Calculated properties

When BaFe2As2 (I4/mmm) is measured, a = 3.962, c = 13.017 Å (tetragonal ThCr2Si2-type, powder, 297 K, X-ray diffraction). At the PBE level, tetragonal BaFe2As2 (I4/mmm) (remark: doubtful) shows a mass per unit volume of 6.634 g/cc, a mean nearest-neighbor separation of 2.547 Å, an a-axis length of 3.972 Å, a lattice parameter c of 12.65 Å and an average distance from the Ba site to its 20 nearest neighbors of 3.656 Å.
As measured, GaP (F-43m) has a highest zone-centre phonon of 364.8 cm⁻¹ (far-infrared ellipsometry). At the GFN1-xTB (tight binding) level, wurtzite GaP (remark: without LO-TO splitting) shows a highest phonon wavenumber at q = 0 (without LO–TO splitting) of 314 1/cm.
According to PBEsol, rhombohedral HfNbCN (R3m) has a V/N of 11.3 Å3/atom.
Experimentally, Ir (Fm-3m) has a volume of 14.15 Å³/atom (diffraction). According to PBEsol, body-centered cubic Ir has a V/N of 14.5 Å3/atom.
According to PBEsol, tetragonal HgZnSiSe$_2$S$_2$ (P$\bar{4}$) (+1.5% (110) biaxial strain) has a V/N of 23.3 Å3/atom.
In the lab, Mg0.5Zn0.5O (alloy) shows a band gap of 4.5 eV (film, metastable solid solution). At the PBE level, MgZnO2 (R-3m) (-1% biaxial strain in the (0001) plane) shows a computed VBM–CBM gap of 2.97 eV.
At the PBE+D3(BJ) level, rhombohedral Zn$_3$InGaO$_6$ (R3m) (uniaxially strained by +3% along [0001]) shows an orientationally averaged effective hole mass (harmonic average) of 0.861 m0.
At the r2SCAN level, monoclinic SiGe$_5$N$_8$ (Pm) (+1.5% (010) biaxial strain) (remark: doubtful) shows an orientationally averaged effective hole mass (harmonic average) of 3.069 m0.